{"formula": "fluorite-type LaH₂", "xc": "vdW-DF-C09", "volume [Å³/atom]": 15, "experimental value": "volume 15.00 Å³/atom (diffraction)"}
{"formula": "rhombohedral Zn₂AlBiO₆ (zinc aluminum bismuth oxide)", "sg": "No. 146", "xc": "MACE-MPA-0 (machine-learned potential)", "shear modulus (Hill average) [GPa]": 38.13, "Young's modulus (Hill average) [GPa]": 105.3, "elastic constant C11 [GPa]": 273.6, "elastic constant C12 [GPa]": 127.1, "elastic constant C13 [GPa]": 85.95, "elastic constant C33 [GPa]": 203.6}
{"formula": "tetragonal CsBaP (cesium barium phosphide)", "sg": "No. 129", "xc": "PET-OMat-S+D3(BJ) (machine-learned potential)", "lowest optical phonon at the zone centre (negative if imaginary) [cm⁻¹]": 27.73}
{"formula": "AuBiOSe", "sg": "Cmme", "xc": "MACE-MPA-0 (machine-learned potential)", "formation energy [eV/atom]": -0.7}
{"formula": "monoclinic HfNbVN₃ (hafnium niobium vanadium nitride)", "sg": "No. 8", "xc": "DFT-r2SCAN", "volume [Å³/atom]": 11}
{"formula": "rhombohedral intermetallic MoRu₄Co", "sg": "No. 146", "xc": "DFT-r2SCAN", "lattice constant a [Å]": 4.660, "lattice constant c [Å]": 12.74, "density [g/cm³]": 11.63, "mean distance to the nearest neighbour [Å]": 2.601, "shortest distance from Co to its first shell of neighbours [Å]": 2.595, "longest distance from Co to its first shell of neighbours [Å]": 2.692}
{"formula": "orthorhombic ordered Ga₀.₆₂₅Al₀.₃₇₅Sb₀.₅As₀.₅", "sg": "No. 38", "xc": "PET-OMAD-S (machine-learned potential)", "formation energy [eV/atom]": -0.2}
{"formula": "cubic intermetallic PtAg₃", "sg": "No. 221", "case": "+2% biaxial strain in the (111) plane", "xc": "DFT-HSE06", "remark": "without LO-TO splitting", "highest zone-center phonon frequency [cm-1]": 167}
{"formula": "monoclinic SnHgLi₂TeSe₃", "sg": "No. 8", "xc": "DFT-HSE06", "calculated smallest direct gap [eV]": 1.451, "hole mass (harmonic mean over directions) [m_e]": 0.396}
{"formula": "orthorhombic Al₂B₃As₃Sb₂", "sg": "No. 44", "xc": "DFT-PBEsol", "bulk modulus [GPa]": 89}
{"formula": "orthorhombic perovskite TiBaO₃", "case": "+4.5% shear strain between [010] and [001]", "xc": "LDA+U", "remark": "doubtful: the cell may not be fully relaxed", "mean electronic relative permittivity": 5.539, "experimental value": "unstrained TiBaO3 (P4mm): electronic permittivity 5.8 (square of refractive index)"}
{"formula": "Sr3Ag2Mg2P4", "sg": "P-3m1", "case": "+2% biaxial strain in the (10-10) plane", "xc": "PET-OMAD-S (machine-learned potential)", "remark": "without LO-TO splitting", "highest zone-center phonon frequency [cm-1]": 314}
{"formula": "PdGaO2", "sg": "R-3m", "xc": "HSE12", "calculated band gap [eV]": 0.0}
{"formula": "hexagonal intermetallic TiAuAl", "sg": "No. 187", "xc": "EAM (force field)", "remark": "doubtful: it relaxed to a cell whose proportions differ from the given one's by over 8%", "bulk modulus [GPa]": 101}
{"formula": "trigonal AlSiCN", "sg": "No. 156", "xc": "DFT-PBEsol", "calculated band gap [eV]": 3.3}
{"formula": "trigonal Al₃PAs₂", "sg": "No. 156", "xc": "TASK", "hole mass (harmonic mean over directions) [m_e]": 0.433}
{"formula": "rhombohedral CoPtF₆ (cobalt platinum fluoride)", "sg": "No. 148", "case": "+0.8% biaxial strain in the (10-10) plane", "xc": "DFT-PBEsol", "lowest optical phonon at the zone centre (negative if imaginary) [cm⁻¹]": 128.8}
{"formula": "orthorhombic Ag₃PS₄", "sg": "No. 31", "case": "+1% biaxial strain in the (100) plane, other dimensions held", "xc": "DFT-PBEsol", "remark": "without LO-TO splitting", "highest zone-center phonon frequency [cm-1]": 511}
{"formula": "tetragonal Ti₃BC₃", "sg": "No. 123", "xc": "DFT-r2SCAN", "phonon-limited resistivity at 300 K [μΩ cm]": 31}
{"formula": "tetragonal intermetallic Nb₂Ni", "sg": "No. 140", "xc": "HSE12", "elastic constant C33 [GPa]": 357.0, "elastic constant C44 [GPa]": 73.09, "Poisson's ratio (Hill average)": 0.377, "longitudinal speed of sound in a polycrystal [km/s]": 5.738, "transverse speed of sound in a polycrystal [km/s]": 2.546, "elastic Debye temperature [K]": 344.0}
{"formula": "trigonal Al₂GaBP₄", "sg": "No. 156", "case": "+0.5% biaxial strain in the (0001) plane", "xc": "DFT-PBEsol", "strain normal to the (0001) plane [%]": -0.199}
{"formula": "Mo3Ir", "sg": "Pm-3n", "case": "at 7.5 GPa", "xc": "DFT (LDA)", "density of states within about 0.2 eV of the Fermi level [states/eV per atom]": 1.059}
{"formula": "tetragonal intermetallic Cr₂Ga", "sg": "No. 139", "xc": "GAM", "density of states within about 0.2 eV of the Fermi level [states/eV per atom]": 0.982, "mean Fermi velocity [10⁵ m/s]": 2.350}
{"formula": "rhombohedral TlSnI₃ (thallium tin iodide)", "sg": "No. 148", "xc": "r2SCAN+rVV10", "lowest optical phonon at the zone centre (negative if imaginary) [cm⁻¹]": 18.81}
{"formula": "FeSi-type AlPt", "case": "+0.8% biaxial strain in the (111) plane", "xc": "CHGNet 0.3.0 (machine-learned potential)", "energy relative to the unstrained cell [meV/atom]": 0.700, "mean in-plane stress, positive in tension [GPa]": 0.995}
{"formula": "cubic ScN", "case": "-3% biaxial strain in the (110) plane", "xc": "PET-OMat-S (machine-learned potential)", "energy relative to the unstrained cell [meV/atom]": 31.13, "mean in-plane stress, positive in tension [GPa]": -15.07}
{"formula": "rhombohedral AlCl₃ (aluminum chloride)", "sg": "No. 148", "case": "at 4.5 GPa", "xc": "DD-RSH-CAM", "calculated band gap [eV]": 8.4}
{"formula": "tetragonal intermetallic YZr₂Pt₂Rh", "sg": "No. 107", "xc": "vdW-DF2", "volume [Å³/atom]": 21}
{"formula": "CGe2Pb3Si2", "sg": "Cm", "xc": "TPSS", "density of states within about 0.4 eV of the Fermi level [states/eV per atom]": 0.163}
{"formula": "trigonal intermetallic NiCu₃Ag₂", "sg": "No. 164", "case": "+1% uniaxial strain along [0001]", "xc": "EAM (force field)", "lowest optical phonon at the zone centre (negative if imaginary) [cm⁻¹]": 40.66}
{"formula": "La2PtPdP2", "sg": "P-6m2", "xc": "WC", "density of states within about 0.2 eV of the Fermi level [states/eV per atom]": 0.352}
{"formula": "trigonal ordered Sc₀.₂₅In₀.₅Ga₀.₂₅N", "sg": "No. 156", "xc": "DFT-r2SCAN", "formation energy [eV/atom]": -0.6}